Computed values

At the LDA level, a sheet of Sn3WS4Se4 shows a N(E) within ~0.2 eV of EF of 0.349 states/eV per atom.
According to PBEsol, PbZrO3 [P4mm] has an average volume per atom of 14.4 Å³ per atom. In experiments on PbZrO3 (Pbam), the volume is 14.25 Å³/atom (300 K, diffraction).
At the PBEsol level, LaGa2 [P6/mmm] (+1.5% biaxial strain in the (0001) plane, other dimensions held) shows a lowest zone-center optical phonon frequency (negative if imaginary) of 44.51 1/cm.
At the PET-OMat-S (machine-learned potential) level, NbP [No. 109] (-3% biaxial strain in the (110) plane, other dimensions held) shows a strain-induced change in total energy of 44.36 meV/atom and an avg. in-plane stress (+ = tension) of -15.87 GPa.
At the PBEsol level, Hf₉W₄S [No. 194] (-2% biaxial strain in the (0001) plane) shows a lattice strain perpendicular to the (0001) planes of 2.013 %.
According to PW91, MnZnAl₄Te₈ [No. 5] (+1% biaxial strain in the (001) plane) has a maximum site-projected spin moment of 4.538 μB.
At the PET-OMAD-S (machine-learned potential) level, a two-dimensional crystal of WSe₂ (+6% uniaxial strain in its plane, at right angles to a shortest lattice vector) shows a strain-induced change in total energy of 36.35 meV/atom and a 2D uniaxial stress σ (positive in tension) of 5.635 N/m.
At the PBE level, Sr₂HfNbO₆ [No. 123] shows a ΔEf of -3.09 eV/atom.
At the MS2 level, cubic K2SiF6 [Fm-3m] shows a CBM effective mass of 0.56 m0.
At the PBE+U level, Ca₂FePO₆ [No. 36] shows an average volume per atom of 13.2 Å³ per atom.
According to TPSS, CrTaN₂ [No. 123] (spins alternating (110) planes) has a N(E) within ~0.4 eV of EF of 0.452 states/eV per atom and a maximum site-projected spin moment of 2.601 μB.
At the GFN1-xTB (tight binding) level, MoTiS₄ [No. 164] (+3% biaxial strain in the (0001) plane) (remark: doubtful: it relaxed to a cell whose proportions differ from the given one's by over 8%) shows an average volume per atom of 18.4 Å³ per atom.